Computed values

Formula  Symmetry  Case  measured  Method  Remark  Result
Sb4O5Cl2  P21/c  Br substituting for Cl, 1 in 8  -  hybrid DFT (HSE06)  -  lattice constant a 6.371 Å; lattice constant b 5.177 Å; lattice constant c 13.90 Å; mean distance from the doped site to its nearest neighbour 3.100 Å; change in volume per atom 0.718 %
SrH2S2  P-3m1  neutral Sr vacancy, 45-atom cell  -  optB88-vdW  doubtful: the moment doesn't fit the electron count, so bands are partly filled on this k-mesh  net spin moment of the cell 1.681 μB; largest spin moment on one atom 0.167 μB
W6Ag  R-3  (10-10) surface, 6.9 Å film  -  mTASK  -  density of states within about 0.2 eV of the Fermi level 0.654 states/eV per atom
Ag2CuInS4(1 0 0) surface  I-4  14.0 Å film  -  PET-OMAD-S (machine-learned potential)  -  surface energy 0.40 J/m²
AgSn5Sb4(1 0 0) surface  I4/mmm  6.0 Å film  -  HISS  -  density of states within about 0.2 eV of the Fermi level 0.283 states/eV per atom
Ti2GeSi3  Pmm2  -  -  optPBE-vdW  -  density of states within about 0.2 eV of the Fermi level 0.494 states/eV per atom
AuSb(11-20) surface  R-3m  6.1 Å film  -  MVS  -  density of states within about 0.2 eV of the Fermi level 0.550 states/eV per atom
HfRh2Zn  Fm-3m  -  -  HSEsol  -  density of states within about 0.4 eV of the Fermi level 0.152 states/eV per atom
HfCo2Al  Fm-3m  -  a = 6.009 Å (L2_1 (Heusler))  DFT (r2SCAN)  -  lattice constant a 6.001 Å
Cs2SnBr2Cl4  I4/mmm  -  -  evGW0@r2SCAN  -  theoretical gap between filled and empty levels 5.004 eV
Al3GaN4  I-42m  -  -  DFT (r2SCAN)  -  volume 10.7 Å³ per atom
Bi3SbW2O12  Cm  -  -  PET-OMAD-S (machine-learned potential)  -  volume 13.6 Å³ per atom
Li2CdGeS4  Fmm2  -  Li2CdGeS4 (Pmn21): volume = 21.10 Å³/atom (296 K, diffraction)  DFT (r2SCAN)  -  volume 21.1 Å³ per atom
BaAg2SiS2Te2  C2  -  -  hybrid DFT (HSE06)  -  theoretical smallest direct gap 1.716 eV
BiAsSe(1 1 0) surface  Pnma  3.5 Å film  -  hybrid DFT (HSE06)  -  theoretical band gap 0.85 eV
CoPt4Ni4  I4/mmm  -  -  DFT (r2SCAN)  -  volume 13.0 Å³ per atom
Ru5Rh2Al7  P2/m  Cu substitutional on Ru (Cu_Ru) (site 2 of 3), 1 in 10  -  DFT (PBEsol)  -  density of states within about 0.4 eV of the Fermi level 0.528 states/eV per atom
Ba2InGaO5  Ima2  -  -  DFT (r2SCAN)  -  electron effective mass 0.29 electron masses
KNa4I5(1 0 0) surface  Immm  6.9 Å film  -  HSE12  -  electron affinity 2.04 eV
Sc2InN3  I4/mmm  -  -  DFT (PBEsol)  -  bulk modulus 199 GPa
K2NbCl6  P-3m1  -  K2NbCl6 (Fm-3m): formation enthalpy = -1594 kJ/mol  DFT (LDA)  doubtful: it includes the strain energy of another functional's geometry  formation energy -1.79 eV per atom
Zr5CuSb3  P63/mcm  Hf substitutional on Zr (Hf_Zr) (8-fold site), 1 in 20  -  r2SCAN+SOC  doubtful: it includes the strain energy of another functional's geometry  substitution energy 0.43 eV
CsMgTlCl6  P312  -  -  PET-MAD-S 1.6+D3(BJ) (machine-learned potential)  -  elastic constant C44 8.93 GPa; Poisson's ratio (Hill average) 0.311; longitudinal speed of sound in a polycrystal 3.047 km/s; transverse speed of sound in a polycrystal 1.597 km/s; elastic Debye temperature 166.6 K
cubic Laves phase TiCr2  -  Si substitutional on Ti (Si_Ti), 1 in 8  -  DFT (PBEsol)  -  substitution energy 0.04 eV